Calculated properties

PdCu2Sn [P-6m2]
functional: DFT (PBEsol)
remark: without LO-TO splitting
top zone-centre optical mode: 282 cm-1

L12 TiPd3 [Pm-3m]
functional: DFT (PBEsol)
remark: without LO-TO splitting
top zone-centre optical mode: 219 cm-1

rock salt strontium sulfide
functional: DFT-LDA
remark: without LO-TO splitting
top zone-centre optical mode: 194 cm-1
measured: zone-centre TO phonon = 185 cm⁻¹

cubic titanium carbide
functional: AM05
remark: without LO-TO splitting
top zone-centre optical mode: 546 cm-1

lithium iodide [Cmcm]
functional: DFT (PBEsol)
remark: without LO-TO splitting
top zone-centre optical mode: 250 cm-1
measured: LiI (Fm-3m): highest zone-centre phonon = 144 cm⁻¹ (film, far-infrared transmission)

B1 sodium fluoride
functional: DFT-LDA
remark: without LO-TO splitting
top zone-centre optical mode: 281 cm-1
measured: highest zone-centre phonon = 250.5 cm⁻¹

anti-CdI2-type tantalum hemicarbide, at 3 GPa
functional: DFT (PBEsol)
remark: without LO-TO splitting
top zone-centre optical mode: 675 cm-1

TaWGe2Si2 [P4/mmm]
functional: MACE-MPA-0 (machine-learned potential)
remark: without LO-TO splitting
top zone-centre optical mode: 359 cm-1